{"compound": "monoclinic Zn2SSe", "space_group": "No. 8", "method": "PBEsol", "highest Gamma-point phonon wavenumber of the calculated cell [cm^-1]": 307.6}
{"compound": "orthorhombic MgTiRuIr", "space_group": "No. 44", "method": "AM05", "V/N [Å^3/atom]": 14.3}
{"compound": "ScBiO3", "space_group": "C2/m", "method": "r²SCAN", "unit cell dimension a [Å]": 11.04, "lattice parameter b [Å]": 3.972, "unit cell dimension c [Å]": 6.572, "volumetric mass density [g/cc]": 7.013, "avg. NN distance r_NN [Å]": 2.097, "angle between the a and c axes of the conventional cell [°]": 97.07}
{"compound": "orthorhombic Mg2SiO4", "space_group": "No. 36", "method": "rigid-ion Morse (force field)", "V/N [Å^3/atom]": 9.1, "experiment": "Mg2SiO4 (Pnma): volume = 10.37 Å³/atom (298 K, diffraction)"}
{"compound": "monoclinic WZn", "space_group": "No. 11", "method": "r²SCAN", "remark": "doubtful", "average electron speed at the Fermi level [10⁵ m/s]": 5.175}
{"compound": "half-Heusler NbIrSn", "system": "+0.8% equibiaxial strain in (001)", "method": "PBEsol", "V/N [Å^3/atom]": 19.7}
{"compound": "Ba2AlSi", "space_group": "Amm2", "method": "HSE06", "remark": "doubtful: it includes the strain energy of another functional's geometry", "E_f [eV/atom]": -0.35}
{"compound": "tetragonal CaAl2Se4", "space_group": "No. 97", "method": "PBEsol", "elastic stiffness c33 [GPa]": 117.1, "elastic stiffness c44 [GPa]": 24.31, "VRH Poisson's ratio": 0.263, "longitudinal acoustic velocity (polycrystalline average) [km/s]": 4.074, "transverse acoustic velocity v_T in polycrystalline form [km/s]": 2.310, "Θ_D (elastic) [K]": 263.8}